Calculated properties

formula & space group & method & electron band mass [m_e] & measured \\
\hline
InZn$_2$PN$_4$ & #82 & r2SCAN+rVV10 & 0.26 & - \\
CuAu-ordered copper indium sulfide & #115 & r2SCAN+D3(BJ)-ATM & 0.08 & CuInS2 (I-42d): electron mass = 0.16 m_e \\
CdZnMgS$_3$ & #1 & PBEsol & 0.19 & - \\
HgLi$_2$Cl$_3$I & #1 & rev-vdW-DF2 & 0.50 & - \\
Li4Mg2ZnCdAs4 & I-42m & PBEsol & 0.09 & - \\
In2Ga2AlAs5 & I-4m2 & HISS & 0.08 & - \\
Zn$_2$As$_3$Br & #15 & r2SCAN+D3(BJ)-ATM & 0.29 & - \\
Hg$_2$Cu$_4$SiGeS$_8$ & #6 & HISS & 0.22 & - \\